DFT results

r2SCAN+D4 gives Sb2Se2S (R-3m) a volume per atom of 26.4 Å³/atom.
In experiments on NaKSe (Pnma), the volume is 28.00 Å³/atom (diffraction). r2SCAN+rVV10 gives NaKSe (P4/nmm) a volume per atom of 28.2 Å³/atom.
r2SCAN+rVV10 predicts that Mg3LaSb3 (R-3) has a volume per atom of 30.8 Å³/atom.
DFT-HSE06 predicts that Sr7Ti12SnO32 (Cm) has a volume per atom of 13.3 Å³/atom.
In the lab, N2O4 (Im-3) shows a volume of 12.94 Å³/atom (100 K, diffraction). r2SCAN+rVV10 gives cubic N2O4 (Im-3) a volume per atom of 12.2 Å³/atom.
r2SCAN+rVV10 gives PbCaTe2 (I41/amd) a volume per atom of 33.4 Å³/atom.
r2SCAN+rVV10 gives ordered Ge0.5Si0.5S2 (I-4) a volume per atom of 22.4 Å³/atom.
DFT-r2SCAN gives PtSi15C16 (Cm) a volume per atom of 10.6 Å³/atom.